Calculated properties

According to CHGNet 0.3.0 (machine-learned potential), body-centered cubic V has a K0 of 161 GPa. Measurements on it find a bulk modulus of 162 GPa.

At the PBEsol+D3(BJ) level, Cd3ZnS4 [P-43m] shows a K0 of 71 GPa.

According to PBEsol, MgHg2STe2 [P3m1] has a K0 of 43 GPa.

According to MACE-MPA-0 (machine-learned potential), LuMnHg2 [P4/mmm] has a K0 of 63 GPa.

At the rigid-ion Morse (force field) level, Zn4GeSiO8 [P3m1] shows a K0 of 115 GPa.

At the LDA level, HfGeO4 [Cmmm] shows a K0 of 238 GPa. As measured, HfGeO4 (I41/a) has a bulk modulus of 242 GPa.

At the PET-OMAD-S (machine-learned potential) level, CdSn2SSe2 [P3m1] shows a K0 of 60 GPa.

At the SevenNet-l3i5 (machine-learned potential) level, MgSnP2 [P3m1] shows a K0 of 49 GPa.

According to PBE, MgGa2Sb2 [R-3m] has a K0 of 44 GPa.

At the PET-OMat-S (machine-learned potential) level, Ag3Cl2Br [Immm] shows a K0 of 40 GPa.

At the PET-OMat-S (machine-learned potential) level, FeCd13 [C2/m] shows a K0 of 47 GPa.

According to PBE+D3(BJ), MoAsBr [R3m] has a K0 of 57 GPa.

According to PET-OMat-S (machine-learned potential), CdCo2SnO6 [R3] has a K0 of 152 GPa.

According to LDA, Ga2SeS [P-3m1] has a K0 of 35 GPa.

According to LDA, GeSSe [P3m1] has a K0 of 47 GPa.

At the MACE-MPA-0 (machine-learned potential) level, LiGaS2 [P3m1] shows a K0 of 45 GPa.

At the PBEsol level, HgZnTe2 [P-4m2] shows a K0 of 46 GPa.

According to MACE-MPA-0 (machine-learned potential), ScTaPt2Ga2 [Pmc21] has a K0 of 167 GPa.

According to PET-OMAD-S (machine-learned potential), MgCd7Se3Te5 [Cm] has a K0 of 43 GPa.

At the MACE-MPA-0 (machine-learned potential) level, GaY2N3 [P3m1] shows a K0 of 96 GPa.

At the PET-OMat-S (machine-learned potential) level, HfB [Fm-3m] (same cell size and shape as HfC) shows a K0 of 270 GPa.

According to PET-MAD-S 1.6 (machine-learned potential), Mg3SeTe2 [Imm2] has a K0 of 39 GPa.

At the PBE level, 4H-Ag [P63/mmc] (initially P63/mmc) shows a K0 of 91 GPa. As measured, Ag (phase not stated) has a bulk modulus of 103.6 GPa (293 K, cubic, from single-crystal elastic constants).

At the PBEsol level, CoCuSi2 [Pmc21] shows a K0 of 168 GPa.